| compound | space group | case | method | remark | result | experimental value |
|---|---|---|---|---|---|---|
| BaSr2As2 | P-3m1 | - | N12 | - | average high-frequency dielectric constant 7.928; directionally averaged long-wavelength refractive index 2.816 | - |
| Pd5Ge | C2/m, #12 | - | HSE06 | - | formation energy from the elements -0.4 eV atom⁻¹ | - |
| ZrNbZn | I4mm, #107 | - | HSE06 | doubtful | average DOS within approximately ±0.2 eV of the Fermi level 0.600 states/eV per atom; mean Fermi speed 3.861 10⁵ m/s | - |
| BeLi2Cl4 | I-42m, #121 | same cell size and shape as BeLi2Br4 | PBEsol | - | static dielectric constant 6 | - |
| InSnTe3 | P-31m | - | HSE06+D3(BJ) | - | elastic constant C44 7.38 GPa; highest Γ-point phonon frequency of the simulation cell 217.7 cm-1; VRH Poisson's ratio 0.318 | - |
| CuCdAlS3 | Cm, #8 | -1% (001) biaxial strain | r2SCAN | - | atomic volume 20 Å^3/atom | - |
| Zr3Sn | P6_3/mmc, #194 | - | LDA | - | atomic volume 21 Å^3/atom | Zr3Sn (Pm-3n): volume 22.31 Å³/atom (diffraction) |
| CH2N4 | P1 | at 2 GPa | HSE06+D3(BJ) | - | calculated minimum vertical band gap 7.001 eV | - |